First-principles data

Ag2NiSiTe4 [I-42m] by MACE-MPA-0 (machine-learned potential) → elastic constant C44 18.23 GPa, Poisson's ratio (Hill average) 0.361, longitudinal speed of sound in a polycrystal 3.292 km/s, transverse speed of sound in a polycrystal 1.536 km/s, elastic Debye temperature 168.1 K
YCo2P2 [P4/nmm] by PBEsol+SOC → density of states within about 0.2 eV of the Fermi level 0.548 states/eV per atom, largest spin moment on one atom 0.511 μB, largest orbital moment on one atom, in size 0.025 μB
LiIr2CuO6 [R3] by PBEsol+DMFT → computed band gap 0.00 eV
Ni3Ga [I4/mmm], -0.75% uniaxial strain along [110] by DFT (r2SCAN) → lattice constant a 3.625 Å, lattice constant c 6.719 Å, density 9.246 g/cm³, mean distance to the nearest neighbour 2.471 Å, shortest distance from Ga to its first shell of neighbours 2.471 Å, longest distance from Ga to its first shell of neighbours 2.571 Å
ordered NbSnS3.5Se0.5 [P3m1], pressurized to 1 GPa by rVV10 → computed band gap 0.00 eV
FrAgCu2S2 [C2/c], ordered, space group C2/c by mBEEF (remark: doubtful: it includes the strain energy of another functional's geometry) → energy relative to the C2/m order with 67% unlike pairs 1.244 meV/atom
Mo4Ag [I4/m] by DFT (r2SCAN) → density 10.22 g/cm³, mean distance to the nearest neighbour 2.704 Å, lattice constant a 7.070 Å, lattice constant c 3.195 Å, mean distance from the Ag site to its 14 nearest neighbours 2.954 Å
hexagonal La2O3 [P-3m1], +2% uniaxial strain along [11-20] by DFT (PBEsol) → volume 16.0 Å³/atom; vs expt.: unstrained La2O3 (Ia-3): volume = 18.62 Å³/atom (diffraction)